DFT results

According to optB86b-vdW, Ca4NSbBr2 [I-4m2] (at 1 GPa) has a mean electron effective mass of 0.41 m_e. According to PET-OMAD-S+D3(BJ) (machine-learned potential), ordered Zr₀.₅Ti₀.₅O₂ [P4̄m2] has a volume of 10.2 Å³/atom. At the MACE-MPA-0 (machine-learned potential) level, Fe [Fm-3m] shows a shear modulus (Hill average) of 75.62 GPa, a Young's modulus (Hill average) of 162.4 GPa, an elastic constant C11 of 113.9 GPa, an elastic constant C12 of 38.37 GPa, an elastic constant C44 of 120.0 GPa and a Poisson's ratio (Hill average) of 0.074. As measured, Fe (alpha, bcc, Im-3m) has a shear modulus of 80.26 GPa. As measured, Fe (bcc, Im-3m) has a Young's modulus of 200 GPa (average). As measured, Fe (α) has a Poisson's ratio of 0.29 (298 K, isotropic solid). According to PBEsol, cuprous aluminate (CuAlO₂) [R3m] has a theoretical band gap of 0.00 eV. At the PBE level, C₃NV₄ [Pm3̄m] shows a density of states within about 0.2 eV of the Fermi level of 0.585 states/eV per atom. At the SevenNet-l3i5 (machine-learned potential) level, monoclinic zirconium dioxide [P2₁/c] (+1.2% uniaxial strain along [100]) shows a volume of 12.3 Å³/atom. When unstrained ZrO2 (P21/c) is measured, the volume is 11.74 Å³/atom (diffraction). According to SevenNet-l3i5 (machine-learned potential), AgInSn [P3m1] (remark: without LO-TO splitting) has a highest zone-center phonon frequency of 117 cm-1. According to PBEsol, PbSiC2 [P3m1] (on the lattice of SnSiC2) has a theoretical smallest direct gap of 1.125 eV. According to MACE-MPA-0 (machine-learned potential), SrPbRu2O6 [I-42m] (+1% biaxial strain in the (110) plane) has a volume of 12.8 Å³/atom. According to PBEsol, NbSi₄W [P2₁/m] has a lattice constant a of 4.598 Å, a lattice constant b of 4.569 Å, a lattice constant c of 7.932 Å, a density of 7.754 g/cm³, a mean distance to the nearest neighbour of 2.629 Å and a β of the conventional cell of 90.50 °. According to PBEsol, ClCs₂K₂N [Pm] (remark: doubtful: the cells may differ in a second way, such as a distortion that only some of them made, so their differences needn't come from the stated change) has a volume of 38.5 Å³/atom. At the vdW-DF-cx level, BiLuSb [C2] (remark: doubtful: it includes the strain energy of another functional's geometry) shows a formation energy of -0.52 eV/atom. According to r²SCAN, GeHfO₄ [P3̄m1] (P3m1 order with 25% unlike pairs) has a density of 3.513 g/cm³ and a mean distance to the nearest neighbour of 1.805 Å. At the HSE06@PBE level, InKS₂ [R3̄m] (+0.75% biaxial strain in the (0001) plane) shows a theoretical smallest direct gap of 3.082 eV. At the PBEsol level, Ba₃O₉SnTi₂ [Cmm2] shows a volume of 13.3 Å³/atom. According to PBE, ordered Si₀.₅Ge₂.₅Sb₄ [Pm] has a formation energy of 0.27 eV/atom. According to PBEsol, ordered TlCl₀.₅I₀.₅ [Amm2] (-3% uniaxial strain along [100]) has a longest distance from Cl to its first shell of neighbours of 2.919 Å and a mean transverse strain of 1.190 %. At the r²SCAN level, Th2SbO2I [P4mm] (remark: doubtful: it relaxed to a cell whose proportions differ from the given one's by over 8%) shows an elastic constant C33 of 13.43 GPa, an elastic constant C44 of 20.33 GPa, a Poisson's ratio (Hill average) of 0.131, a longitudinal speed of sound in a polycrystal of 2.784 km/s, a transverse speed of sound in a polycrystal of 1.815 km/s and an elastic Debye temperature of 202.9 K. According to PET-OMAD-S (machine-learned potential), Au₂CuSn₃ [Cmc2₁] (+2% biaxial strain in the (001) plane) has an energy relative to the unstrained cell of 6.726 meV/atom and a mean in-plane stress, positive in tension of 2.467 GPa. According to MEAM (force field), AlPt₃ [Pm3̄m] (-0.8% biaxial strain in the (001) plane) has an energy relative to the unstrained cell of 1.646 meV/atom and a mean in-plane stress, positive in tension of -2.325 GPa. At the PBEsol+SOC level, W5Mo3 [R32] (remark: doubtful) shows a density of states within about 0.2 eV of the Fermi level of 0.478 states/eV per atom. According to revPBE, GaIn₂N₅Sc₂ [R3m] has a hole mass (harmonic mean over directions) of 0.459 m_e. According to PET-OMat-S (machine-learned potential), C₅Mo₂NbTa₂ [I4/mmm] has a shear modulus (Hill average) of 168.2 GPa, a Young's modulus (Hill average) of 426.4 GPa, an elastic constant C11 of 537.4 GPa, an elastic constant C12 of 240.8 GPa, an elastic constant C13 of 151.4 GPa and an elastic constant C33 of 589.5 GPa. According to RPBE, Zn5SSe3Te [Imm2] (-1.6% biaxial strain in the (001) plane) has an energy relative to the unstrained cell of 2.583 meV/atom and a mean in-plane stress, positive in tension of -0.989 GPa.